Simulation summary

ordered In0.5Ga0.5N (P3m1); GFN1-xTB (tight binding) (remark: without LO-TO splitting); maximum zone-center phonon frequency (no LO-TO splitting): 466 cm^-1
HfZrSiGeO8 (Imm2); SevenNet-0 (machine-learned potential) (remark: without LO-TO splitting); maximum zone-center phonon frequency (no LO-TO splitting): 795 cm^-1
Ti2CSn MAX phase, ε_biax = +1.6% in the (0001) plane, all other strains zero; PBEsol (remark: without LO-TO splitting); maximum zone-center phonon frequency (no LO-TO splitting): 603 cm^-1
NiTi2 (Fm-3m); SevenNet-l3i5 (machine-learned potential) (remark: without LO-TO splitting); maximum zone-center phonon frequency (no LO-TO splitting): 207 cm^-1
ordered W0.5Mo0.5O3 (Imma); PET-OMAD-S (machine-learned potential) (remark: without LO-TO splitting); maximum zone-center phonon frequency (no LO-TO splitting): 1024 cm^-1
ordered Hf0.5Zr0.5O2 (P-4m2), P = 6 GPa; PBEsol (remark: without LO-TO splitting); maximum zone-center phonon frequency (no LO-TO splitting): 677 cm^-1
CaZnCd2F8 (Immm); PET-OMat-S (machine-learned potential) (remark: without LO-TO splitting); maximum zone-center phonon frequency (no LO-TO splitting): 445 cm^-1
ordered Ge0.75Sn0.25 (P63mc); GFN1-xTB (tight binding) (remark: without LO-TO splitting); maximum zone-center phonon frequency (no LO-TO splitting): 239 cm^-1
H2NiO2 (P-3m1), +1.5% equibiaxial strain in (0001); rev-vdW-DF2 (remark: without LO-TO splitting); maximum zone-center phonon frequency (no LO-TO splitting): 3593 cm^-1; vs measured: unstrained H2NiO2 (beta, brucite type, P-3m1): highest zone-centre phonon = 3636 cm⁻¹ (powder, 300 K, FTIR transmission)
W2MoO9 (Cmmm); LDA (remark: without LO-TO splitting); maximum zone-center phonon frequency (no LO-TO splitting): 1002 cm^-1
TaNbC2 (P-6m2); PBEsol (remark: without LO-TO splitting); maximum zone-center phonon frequency (no LO-TO splitting): 695 cm^-1
ordered GaTe0.5Se0.5 (P-3m1), -3.6% uniaxial strain parallel to [0001]; PBE+D3(BJ) (remark: without LO-TO splitting); maximum zone-center phonon frequency (no LO-TO splitting): 297 cm^-1